Calculated properties

compound & symmetry & system & theory & remark & result & measured \\
\hline
orthorhombic HfNiSi$_2$ & No. 31 & - & SevenNet-0 (machine-learned potential) & - & volume 14 Å³ per atom & - \\
trigonal TiZrS$_2$Se$_2$ & No. 164 & neutral oxygen interstitial, 24-atom cell, from the pure elements & MACE-MPA-0 (machine-learned potential) & doubtful: it includes the strain energy of another functional's geometry & E$_f$ 0.1 eV & - \\
rhombohedral MgZn$_3$Sn$_2$O$_8$ & No. 166 & - & MACE-MPA-0 (machine-learned potential) & - & heat of formation -1.8 eV atom⁻¹ & - \\
TaW2N3 & R32 & neutral N vacancy, 24-atom cell & r2SCAN meta-GGA & - & average DOS within approximately ±0.4 eV of the Fermi level 0.335 states/eV per atom & - \\
TaNb2BiO10 & Amm2 & neutral O vacancy (site 3 of 6), 28-atom cell & DFT (PBE) & - & average outward breathing displacement of the defect's nearest neighbours 0.026 Å; largest displacement of a host atom 2.602 Å & - \\
rhombohedral LiCrSSe(11-20) & No. 160 & 5.4 Å film & AM05 & - & largest on-site spin moment 2.804 Bohr magnetons & - \\
CuAu-I ordered In$_{0.5}$Ga$_{0.5}$As & No. 115 & neutral gallium vacancy, 32-atom cell, from the pure elements & revPBE & doubtful: it includes the strain energy of another functional's geometry & E$_f$ 2.6 eV & - \\
rhombohedral ordered Cd$_{0.2}$Zn$_{0.8}$S & No. 160 & - & DFT-LDA & - & calculated direct gap E$_g$,dir 1.628 eV & Cd0.2Zn0.8S (alloy, F-43m): band gap 3.25 eV (film, 190 nm, optical absorption) \\
cubic Co$_3$NiSi$_8$ & No. 221 & - & r2SCAN meta-GGA & - & a-axis lattice constant 5.322 Å & - \\
tetragonal CuRh$_2$S$_4$ & No. 141 & neutral sulfur vacancy, 28-atom cell, from the pure elements & SevenNet-0 (machine-learned potential) & - & E$_f$ 0.8 eV & - \\
trigonal ScZr & No. 156 & neutral zirconium vacancy (site 5 of 5), 40-atom cell, Sc-rich & PET-OMat-S (machine-learned potential) & - & E$_f$ 2.0 eV & - \\
orthorhombic Ca$_3$CdO$_4$ & No. 65 & substitutional chlorine on the oxygen site (next to 5 Ca and 1 Cd), 1 in 16 & r2SCAN meta-GGA & - & a-axis lattice constant 6.855 Å; unit-cell parameter b 9.727 Å; length of lattice vector c 3.449 Å; mean dopant–neighbour distance over the 6 closest atoms 2.637 Å; lattice volume change on a per-atom basis 5.155 % & - \\